Simulation summary

Formula & Symmetry & Case & expt. & Method & Remark & Cell volume per atom [A^3/atom] \\
\hline
Ba$_3$ZrTi$_2$O$_9$ & Pmm2, No. 25 & - & - & PBEsol & - & 13 \\
cubic chromium nitride & - & - & volume 8.92 Å³/atom (diffraction) & PBEsol & not the ground state & 8 \\
manganese aluminate spinel & Fd-3m, No. 227 & -0.8% (001) biaxial strain & - & PBEsol & - & 10 \\
HfMoSi$_4$ & Cmme, No. 67 & - & - & optB88-vdW & - & 15 \\
TaMo$_3$S$_6$Se$_2$ & Pm, No. 6 & - & - & GFN1-xTB (tight binding) & - & 18 \\
hafnium titanate & I4$_1$md, No. 109 & +0.75% (001) biaxial strain & - & PBEsol & - & 12 \\
LiNbO3-type zinc metatitanate & - & - & - & PBEsol & - & 10 \\
InAlPSb & Pmm2, No. 25 & - & - & PBE & - & 28 \\
HfZr$_5$Ti$_4$Si$_6$ & Amm2, No. 38 & - & - & PBE & - & 17 \\
Na2Zn2CTe & Pmm2 & - & - & PET-OMat-S (machine-learned potential) & - & 22 \\
ZrVC$_2$ & R-3m, No. 166 & - & - & PBEsol & - & 11 \\
InAlAsSb & P3m1 & -1% uniaxial strain along [11-20] & - & MACE-MPA-0 (machine-learned potential) & - & 29 \\
BiSbSe$_3$ & Pnma, No. 62 & - & - & LDA & - & 27 \\
Co2CrFe3O8 & R-3m & +0.75% biaxial strain in the (0001) plane & - & MACE-MPA-0 (machine-learned potential) & - & 11 \\
KLaHf$_2$O$_6$ & Fm-3m, No. 225 & - & - & SevenNet-l3i5 (machine-learned potential) & - & 14 \\
Sn$_7$Ge$_2$Si$_7$ & P3m1, No. 156 & at p = 3 GPa & - & r2SCAN & - & 25 \\
molybdenum monocarbide & F-43m, No. 216 & - & - & PBEsol & - & 13 \\
CoFe & Cmmm, No. 65 & at p = 6 GPa & CoFe (Pm-3m) at ambient pressure: volume 11.66 Å³/atom (diffraction) & MACE-MPA-0 (machine-learned potential) & - & 11 \\
CoMn & Pm-3m & - & - & r2SCAN & - & 12 \\
GeSn$_2$N$_4$ & P2$_1$/m, No. 11 & - & - & PBEsol & - & 15 \\
Li$_4$TeSeO$_8$ & Amm2, No. 38 & +1.5% (001) biaxial strain & - & MACE-MPA-0+D3(BJ) (machine-learned potential) & - & 12 \\
Bi$_2$SbTe$_3$ & P3m1, No. 156 & - & - & PBE+rVV10L & - & 34 \\
AlInMnNi & P4/mmm, No. 123 & +2% (001) biaxial strain & - & PBEsol & - & 14 \\
Zr$_3$Si$_3$P$_8$ & P-6, No. 174 & - & - & PET-OMAD-S (machine-learned potential) & - & 19 \\